DFT results

Formula, Space group, System, Method, Remark, Result, observed
iron disilicide, P4/mmm, "+1.5% uniaxial deformation along [100], cell otherwise fixed", PBE, "doubtful: differences from other cells or methods may come from unequal k-meshes, smearings or other settings", softest optical mode frequency at q = 0 (negative if unstable) 217.2 cm-1, -
WMoS4, R3m, -, PBE+D3(BJ), -, hole conductivity effective mass (directional harmonic mean) 0.658 m₀, -
rock-salt ScSb, Fm-3m, -, LDA, -, N(E) within ~0.2 eV of E_F 0.188 states/eV per atom; average Fermi velocity 6.947 10⁵ m/s; Hill shear modulus 39.70 GPa; Hill-averaged Young's modulus 101.6 GPa; second-order elastic constant C11 182.4 GPa; second-order elastic constant C12 24.10 GPa, -
LiO6Os2Rb2, R-3, -, PBE, -, magnetic moment 0.09 Bohr magnetons per atom, -
CrN, I4/mmm, -, PBEsol, -, Debye temperature from elastic constants 762.9 K, -
δ-WN, P-6m2, at 8 GPa, SevenNet-0 (machine-learned potential), -, average volume per atom 10.2 Å3/atom, WN (P-6m2) at ambient pressure: volume 10.23 Å³/atom (diffraction)
AlBi2I2Pd3, I-4m2, at 3 gigapascals, PBE+D3(BJ), -, ΔV/V -5.223 %, -
TaNbC2, P-6m2, "at 5 GPa, started as P3m1", PBE, -, average volume per atom 12.9 Å3/atom, -
CoNiO4Zn2, C2/m, -, PBE+U, -, ΔH_f -1.43 eV/atom, -
SiGa, F-43m, -, PET-OMAD-S (machine-learned potential), -, energy relative to the I-4m2 phase 134.0 meV/atom, -
K3NaSe2O6, P-3, -, PBE, doubtful: it includes the strain energy of another functional's geometry, ΔH_f -1.43 eV/atom, -
3C-silicon carbide, F-43m, -, PBE, -, mass density 3.171 g cm⁻³; mean distance to the closest neighbouring atom 1.896 Å; lattice parameter along the a axis 4.379 Å; shortest interatomic distance involving Si 1.896 Å, "density 3.21 g/cm³ (3C), a = 4.36 Å (3C, 300 K)"
PtCo3Ge2Si2, Pm, +1% uniaxial strain along [001], r2SCAN, -, N(E) within ~0.2 eV of E_F 0.335 states/eV per atom; E(ε) − E(0) 0.758 meV/atom; uniaxial tensile stress (negative in compression) 2.098 GPa, -
BaCaO6Ti2, P4/mmm, -, PBEsol, -, ΔH_f -3.24 eV/atom, -
MoN3TaW, R3, (0001)-plane biaxial strain: +1.5%, optB88-vdW, -, N(E) within ~0.2 eV of E_F 0.529 states/eV per atom; E(ε) − E(0) 9.261 meV/atom; direction-averaged in-plane stress σ_ip (positive for tension) 9.357 GPa, -
gray tin (tin), -, (001)-plane biaxial strain: +1.5%, PBEsol+SOC, -, N(E) within ~0.2 eV of E_F 0.090 states/eV per atom, -
AlB3N2Sb2, Pmm2, -, rev-vdW-DF2, -, mass density 4.567 g cm⁻³; mean distance to the closest neighbouring atom 1.698 Å; lattice parameter along the a axis 3.412 Å; unit cell dimension b 6.008 Å; lattice parameter c 5.869 Å; d_avg (Sb site to first-shell neighbours) 2.212 Å, -
Cd2Sb2O7, Fd-3m, -, PET-OMat-S+D3(BJ) (machine-learned potential), -, average volume per atom 12.7 Å3/atom, -
MgSe4SnZn, I-4, -, PET-MAD-S 1.6 (machine-learned potential), -, bulk elastic modulus 32 GPa, -
rhombohedral lanthanum ferrite, -, -, PBE, -, hole conductivity effective mass (directional harmonic mean) 0.630 m₀; maximum atom-resolved spin moment 3.904 μ_B, "LaFeO3 (orthorhombic perovskite, Pnma): ordered moment 3.9 μB (for Fe)"
S4SnTi, Imma, -, r2SCAN, doubtful: the gap is so narrow that the bands may be crossed or inverted, calculated E_g (direct) 0.137 eV, -
AlAs4GaIn2, Pmm2, -, PBE, without LO-TO splitting, highest optical phonon frequency at Γ 327 cm-1, -
Fe2HfSi2, Pbcm, -, MACE-MPA-0 (machine-learned potential), -, average volume per atom 12.8 Å3/atom, -
HfO9Pb3Ti2, Pmm2, -, LDA+U, doubtful, hole conductivity effective mass (directional harmonic mean) 0.506 m₀, -
BiNbTe2, P-3m1, -, PBE, -, average volume per atom 28.1 Å3/atom, -
CaPbF4, R-3m, -2% biaxial strain in the (0001) plane, WC, -, E(ε) − E(0) 4.284 meV/atom; direction-averaged in-plane stress σ_ip (positive for tension) -2.371 GPa, -
NbSiCSn, P3m1, -, PET-MAD-S 1.6 (machine-learned potential), without LO-TO splitting, highest optical phonon frequency at Γ 876 cm-1, -
CGe7, P-43m, -, SevenNet-l3i5 (machine-learned potential), -, average volume per atom 21.0 Å3/atom, -
AlInN2, Cm, -1.5% uniaxial deformation along [100], RPBE, -, average volume per atom 13.3 Å3/atom, -
tungsten diphosphide, C2/m, (100)-plane biaxial strain: -2%, PET-OMat-S (machine-learned potential), -, average volume per atom 14.5 Å3/atom, unstrained WP2 (C2/m): volume 14.60 Å³/atom (diffraction)
Co2Ge3Pt2Si, Pm, -, PBEsol, -, average volume per atom 14.2 Å3/atom, -
Ni3Pd, Fm-3m, at 4 gigapascals, r2SCAN, -, magnetic moment 0.60 Bohr magnetons per atom, "Ni0.75Pd0.25 (alloy, Fm-3m) at ambient pressure: saturation moment per atom 0.59 μB"